First-principles data

Compound	Symmetry	System	Method	V/N [Å^3/atom]	observed
CsB<sub>6</sub>	No. 221	-	r²SCAN	11.7	-
Sb2Se	P-3m1	-	rev-vdW-DF2	29.0	-
AlCoFe<sub>4</sub>	No. 123	-	r²SCAN	11.9	-
BaS3	P-421m	-	r²SCAN+rVV10	24.6	BaS3 (P21212): volume 24.16 Å³/atom (diffraction)
CaGeTe<sub>2</sub>	No. 123	no spin	r²SCAN+rVV10	29.4	-
Y2O2Se	P-3m1	-	r²SCAN	17.3	-
V<sub>3</sub>NbO<sub>8</sub>	No. 8	-	r²SCAN+U	12.2	-
Ti3Mn2In	P3m1	-	r²SCAN	16.6	-
lithium ditungstate	No. 2	-	r²SCAN+U	12.4	volume 12.26 Å³/atom (diffraction)
LiGaS2	Pna21	-	r²SCAN	20.1	volume 20.01 Å³/atom (diffraction)
silver hexafluorotantalate	No. 148	-	r²SCAN+rVV10	15.2	AgTaF6 (P42/mcm): volume 14.98 Å³/atom (diffraction)
Fe3Co4In	P4/mmm	-	r²SCAN	12.3	-
AlTa<sub>4</sub>C<sub>3</sub> MAX phase	-	-	OFR2	12.7	volume 12.64 Å³/atom (293 K, diffraction)
MnZrSi<sub>2</sub>	No. 71	-	r²SCAN	14.8	volume 14.72 Å³/atom (diffraction)
Ta<sub>2</sub>SeS<sub>2</sub>	No. 11	-	r²SCAN	18.9	-
Mg2Cd2Te3Se	Cmm2	-	r²SCAN+rVV10	32.2	-
RuNiLaSrO<sub>6</sub>	No. 7	-	r²SCAN	12.1	-
Ga<sub>2</sub>FeSe<sub>4</sub>	No. 111	-	r²SCAN	24.2	-
CaMgZn	Amm2	-	r²SCAN	23.7	-
Co<sub>2</sub>FeMn	No. 225	-	r²SCAN	11.5	-
SbI	C2/m	-	optB86b-vdW	38.0	-
brownmillerite In<sub>2</sub>Sr<sub>2</sub>O<sub>5</sub>	-	-	r²SCANh	15.5	volume 15.46 Å³/atom (diffraction)
Al<sub>2</sub>Ga<sub>4</sub>O<sub>9</sub>	No. 2	-	r²SCAN	10.1	-
Cu<sub>4</sub>Tm<sub>3</sub>Ge<sub>4</sub>	No. 71	-	r²SCAN	16.9	volume 17.05 Å³/atom (diffraction)
Bi<sub>2</sub>Ba<sub>3</sub>O<sub>8</sub>	No. 166	-	r²SCAN	18.6	-
OsNb<sub>2</sub>Ti<sub>8</sub>	No. 12	-	r²SCAN	16.9	-
Hg2Mo2O7	P-1	-	r²SCAN	15.1	-
In<sub>2</sub>CuPd<sub>3</sub>Mn<sub>2</sub>	No. 160	-	r²SCAN	15.9	-
SnMg<sub>2</sub>GeP<sub>4</sub>	No. 82	-	r²SCAN	23.5	-
GaFeMn	No. 194	-	r²SCAN	13.3	-
Cd<sub>5</sub>Se<sub>4</sub>S	No. 156	-	r²SCAN+rVV10	27.7	-
alpha-Ta5Si3	I4/mcm	-	PBEsol	15.6	volume 15.44 Å³/atom (diffraction)